First-principles data

monoclinic Ga₄NP₂As in Cm was studied in BEEF-vdW, where its V/N equals 19 Å³ per atom.

tetragonal MgIn₂SnAs₄ in I4̄2m (under biaxial strain of +0.5% in the (001) plane) was studied in r²SCAN, where its calculated minimum direct energy gap equals 0.550 eV.

wurtzite zinc telluride in P6₃mc was studied in MS0, where its V/N equals 28 Å³ per atom. In experiments on it, the volume is 27.59 Å³/atom (diffraction).

Within PET-OMat-S (machine-learned potential), LiMoOsAl in F-43m (-2.4% biaxial strain in the (001) plane) (remark: without LO-TO splitting) is found to have a highest optical phonon frequency at Γ of 479 1/cm.

Within r²SCAN, TlGa3Al2As6 in P3m1 is found to have a formation energy from the elements of -0.4 eV atom⁻¹.

Within GGA-PBEsol, rhombohedral Mg₂SeTe in R3̄m (remark: without LO-TO splitting) is found to have a highest optical phonon frequency at Γ of 303 1/cm.

Within GGA-PBEsol, tetragonal BeCdSe₂ in I4̄2d is found to have an elastic tensor component C33 of 79.51 GPa, an elastic tensor component C44 of 38.07 GPa, a ν_H of 0.303, a longitudinal acoustic velocity (polycrystalline average) of 4.382 km s⁻¹, a transverse acoustic velocity v_T in polycrystalline form of 2.328 km s⁻¹ and a θ_D^el of 277.8 K.

Within HSE, cubic TiNi₂ in Fd3̄m (uniaxial strain ε = -0.8% along [001]) is found to have a V/N of 12 Å³ per atom.

trigonal NbW₃CN₃ in P3m1 was studied in GGA-PBEsol, where its lowest zone-center optical phonon frequency (negative if imaginary) equals 91.90 1/cm, its basal-plane ρ_e-ph at 300 K equals 38.79 μΩ cm, its ρ_c (phonon-limited, 300 K) equals 36.92 μΩ cm, its electron-phonon coupling strength λ equals 0.966 and its electron mean free path λ (300 K) equals 3.424 nm.

Within HSE06+D3(BJ), Ca2AsPS6 in R3 is found to have a formation energy from the elements of -1.2 eV atom⁻¹.

monoclinic PbBrI in C2/m was studied in DD-RSH-CAM, where its calculated minimum direct energy gap equals 3.667 eV.

cubic Ni₆In₂N in Fm3̄m was studied in HSE, where its V/N equals 12 Å³ per atom.

Within SevenNet-l3i5 (machine-learned potential), Pd3CuNi2In6 in R-3 is found to have a formation energy from the elements of -0.2 eV atom⁻¹.

BaAuSi3 in I4mm was studied in r²SCAN, where its bulk resistivity at room temperature equals 19 μΩ cm.

1:2 ordered perovskite barium calcium tantalate ([11̄00], [112̄0] shear strain component = +3%) was studied in r²SCAN, where its average distance from each atom to its closest neighbor equals 2.171 angstrom, its min. Ca–1NN distance equals 2.244 angstrom and its d_max from Ca to its first coordination shell equals 2.295 angstrom.

powellite (calcium molybdate) (+2% equibiaxial strain in (001), other strain components zero) was studied in GGA-PBEsol (remark: without LO-TO splitting), where its highest optical phonon frequency at Γ equals 869 1/cm. When unstrained CaMoO4 (scheelite, I41/a) is measured, the highest zone-centre phonon is 880 cm⁻¹ (powder, Raman).